First-principles data

At the HSE06 level, Cu2HgSnS4 in I-42m (-1.5% uniaxial strain along [100]) shows a computed direct gap E_g,dir of 0.772 eV. In experiments on unstrained Cu2HgSnS4 (I-42m), the band gap is 0.9 eV (powder, diffuse reflectance). At the HSE03 level, cubic Ne in Fm-3m shows a computed direct gap E_g,dir of 14.38 eV. Measurements on Ne (Fm-3m) find a band gap of 21.58 eV (at an unstated temperature, by optical transmission, on a film). According to r2SCAN+rVV10, trigonal PtSn2S6 in P-3m1 has a directionally averaged hole effective mass (harmonic mean) of 2.351 m_0. According to SOGGA11, monoclinic Al6PtNiRh4 in C2/m has a DOS within ~0.4 eV of E_F of 0.340 states/eV per atom. According to PBEsol, tetragonal Fe2MnTi3 in P4/mmm has a softest optical mode frequency at q = 0 (negative if unstable) of 113.5 cm⁻¹. At the PET-OMat-S (machine-learned potential) level, tetragonal Al7N2P5 in I-4m2 shows a softest optical mode frequency at q = 0 (negative if unstable) of 80.24 cm⁻¹. At the r2SCAN+SOC level, monoclinic Sn5Cu2Ag in Cm (remark: doubtful: it includes the strain energy of another functional's geometry) shows a formation energy of 0.17 eV atom⁻¹. According to r2SCAN, orthorhombic Al3Ni3PtCo in Amm2 (+1.5% (010) biaxial strain, out-of-plane dimension fixed) has a DOS within ~0.2 eV of E_F of 0.607 states/eV per atom, an elastic strain energy of 7.397 meV/atom and an average in-plane normal stress (+ tensile, − compressive) of 6.338 GPa. According to PBEsol, GdFeO3-type NiBiO3 has a formation energy of -1.07 eV atom⁻¹. According to PBEsol+D3, cubic CaNaP in F-43m has an incompressibility of 39 GPa. According to HSE06, CdHgZn2S4 in Fmm2 has an average volume per atom of 22.7 Å³ per atom. At the AM05 level, rhombohedral Sn3Si4Ge7 in R3m (R3m-ordered, unlike-pair fraction 43%) shows an energy relative to the R3m ordering with 29% unlike pairs of -0.405 meV/atom. According to PBEsol, monoclinic CdCr2C in Cm (parallel magnetic moments) (remark: doubtful) has a magnetization M of 0.05 μB per atom. According to r2SCAN, LaYLu2O6 in P4/mmm has an average volume per atom of 14.9 Å³ per atom. According to r2SCAN+D3(BJ), C3H5AuClN in P21/m (at 2 GPa) has a softest optical mode frequency at q = 0 (negative if unstable) of 37.30 cm⁻¹. According to PBEsol, tetragonal CaTeSe2 in P4mm has a C11 of 116.9 GPa, a C12 of 55.05 GPa, a C13 of 2.00 GPa, a C33 of 78.53 GPa and a C44 of -2.95 GPa.